First-principles data

GdSH (space group P4/nmm), at 4 GPa by r2SCAN+SOC → highest spin magnetic moment among all atomic sites 6.736 μ_B, largest orbital moment magnitude on any atom 0.006 μ_B
rhombohedral MnF₆ (space group #148) by PBEsol+SOC → highest spin magnetic moment among all atomic sites 1.002 μ_B, largest orbital moment magnitude on any atom 0.066 μ_B
monoclinic Mn₃FeGe₂F₁₂ (space group #5), using the Mn₃FeSn₂F₁₂ cell parameters by DFT-PBEsol → highest spin magnetic moment among all atomic sites 4.256 μ_B
monoclinic CoCrRhSe₄ (space group #8), magnetic configuration: parallel by DFT (LDA) → highest spin magnetic moment among all atomic sites 2.405 μ_B
orthorhombic Ba₂MnS₄ (space group #69) by DFT-HSE06 (remark: not the ground state) → highest spin magnetic moment among all atomic sites 3.576 μ_B
tetragonal LaNiNb₂O₇Cl (space group #123) by DFT-HSE06 → highest spin magnetic moment among all atomic sites 1.768 μ_B
orthorhombic Mg₂MnSe₃ (space group #44), magnetic configuration: parallel by MS-PBEl → highest spin magnetic moment among all atomic sites 4.396 μ_B
trigonal BaBe₂NiB₂O₆F₂ (space group #147) by PBEsol+SOC → highest spin magnetic moment among all atomic sites 1.591 μ_B, largest orbital moment magnitude on any atom 0.132 μ_B
Mn6S4SeTe (space group Cm), on the lattice of Cd6S4SeTe by DFT-PBEsol → highest spin magnetic moment among all atomic sites 4.497 μ_B
Pb2FeNbO6 (space group Fm-3m), +2.4% uniaxial strain along [110] by TPSS (remark: not the ground state) → highest spin magnetic moment among all atomic sites 4.035 μ_B; vs experimental value: unstrained PbFe0.5Nb0.5O3 (alloy, rhombohedral perovskite, R3): ordered moment = 0.8 μB (polycrystal, for Fe, 77 K, neutron diffraction)
monoclinic Ca₂V₃O₈ (space group #12), +1.5% biaxial strain parallel to (001) by DFT-HSE06 → highest spin magnetic moment among all atomic sites 0.851 μ_B, strain energy 2.963 meV per atom, avg. in-plane stress (+ = tension) 2.582 GPa
monoclinic Ti₃Se₄ (space group #12), +3.6% [010]/[001] shear strain by DFT-HSE06 (remark: doubtful) → highest spin magnetic moment among all atomic sites 0.874 μ_B
pyrite-type MnTe₂ by DFT-HSE06 → highest spin magnetic moment among all atomic sites 4.503 μ_B; vs experimental value: ordered moment = 5 μB (cubic, for Mn, 4.2 K)
trigonal Sn₂NiF₆ (space group #147), ferromagnetic (101̄1) sheets with alternating magnetization by r2SCAN+rVV10 → highest spin magnetic moment among all atomic sites 1.747 μ_B, total energy relative to the FM-initialised calculation -0.60 meV per Ni atom
monoclinic DyNbO₄ (space group #15) by DFT-PBEsol → highest spin magnetic moment among all atomic sites 4.860 μ_B
tetragonal CrHfF₆ (space group #139) by CAM-B3LYP → highest spin magnetic moment among all atomic sites 3.738 μ_B
SrRuNi3O8 (space group R-3m) by DFT-HSE06 → highest spin magnetic moment among all atomic sites 2.148 μ_B
tetragonal SrCrO₂ (space group #123), -1% biaxial strain parallel to (100) by DFT-PBEsol → highest spin magnetic moment among all atomic sites 2.765 μ_B, strain energy 2.448 meV per atom, avg. in-plane stress (+ = tension) -2.792 GPa
rhombohedral Mg₅Mn₂Se₃Te₄ (space group #160) by DFT-r2SCAN → highest spin magnetic moment among all atomic sites 4.430 μ_B
NiWO4 (space group P2/c) by HLE17 → highest spin magnetic moment among all atomic sites 1.608 μ_B; vs experimental value: ordered moment = 2.25 μB (single crystal, for Ni, single-crystal neutron diffraction)
tetragonal Na₂MnSnS₄ (space group #82) by DFT-HSE06 → highest spin magnetic moment among all atomic sites 4.389 μ_B, median optical transition energy 7.117 eV
monoclinic HfVPtS₆ (space group #8) by HISS → highest spin magnetic moment among all atomic sites 1.089 μ_B
tetragonal UPt₂Si₂ (space group #139) by DFT-HSE06 → highest spin magnetic moment among all atomic sites 2.423 μ_B; vs experimental value: UPt2Si2 (P4/nmm): ordered moment = 1.67 μB (for U)
hexagonal CsVCl₃ (space group #194), under biaxial strain of +1.5% in the (0001) plane, other dimensions fixed by DFT-r2SCAN (remark: doubtful: the run may have ended in a false, metastable or unconverged electronic or spin state) → highest spin magnetic moment among all atomic sites 2.004 μ_B, strain energy 1.056 meV per atom, avg. in-plane stress (+ = tension) 0.574 GPa; vs experimental value: unstrained CsVCl3 (CsNiCl3 type, P63/mmc): ordered moment = 1.9 μB (single crystal, for V, extrapolated to 0 K)